tetragonal Bi₂OS₂ (P4/nmm), substitutional Te impurity at the S site (4-fold site), with 25% tellurium by mBEEF (remark: doubtful) => calculated largest energy gap near the Fermi level 0.658 eV, calculated ε(lowest unoccupied) − ε(highest occupied) 0.658 eV [experiment: Bi2OS2 (P4/nmm): optical gap = 0.99 eV (from a Tauc plot that assumes a direct transition, at an unstated temperature, by diffuse reflectance, on a powder)]
Sn2S3Se (Cm), sheet, 1 layer by r2SCAN (remark: doubtful) => CBM effective mass 0.36 mₑ
monoclinic ZrS₂ (zirconium disulphide) (P2₁/m), (100) surface plane, 9.6 Å thick layer by HISS => E_vac − E_CBM 4.63 eV
Ti8Si4CdSb11 (Imm2) by PBEsol => N(E) within ~0.4 eV of EF 0.468 states/eV per atom
orthorhombic Sn₂ZnAg₆ (Immm) by PBEsol => volume 18.7 Å³/atom
tetragonal LaCu₄Sb₃O₄S₂Se₂ (I4mm) by vdW-DF-cx (remark: doubtful: the gap is so narrow that the bands may be inverted) => hole effective mass (harmonic mean over directions) 0.665 mₑ
monoclinic ordered W₀.₂₅Mo₀.₇₅P₁.₅As₀.₅ (Cm), neutral As-on-Mo antisite (site 3 of 3), 36-site supercell by HSE06 => N(E) within ~0.4 eV of EF 0.130 states/eV per atom
BiSF (Pnma) by HISS+SOC => calculated lowest direct bandgap 2.475 eV
InSbSe₃, sheet by HSE06 => valence band maximum below the vacuum level 5.53 eV
triclinic Hg₄Mg₂Se₃Te₃ (P1), substitutional Cd impurity at the Hg site (site 3 of 4), substituted fraction x = 1/12 by r2SCAN => substitution energy -0.89 eV
rhombohedral Hf₂TiCr₂N₅ (R-3m) by PBEsol => N(E) within ~0.4 eV of EF 0.421 states/eV per atom, degree of spin polarisation around EF 16.69 %, maximum spin magnetic moment on a single atom 2.163 μ_B
trigonal MoTaAs₂ (P-3m1), (10-10) surface plane, 5.7 Å thick layer by HISS+SOC => N(E) within ~0.2 eV of EF 0.563 states/eV per atom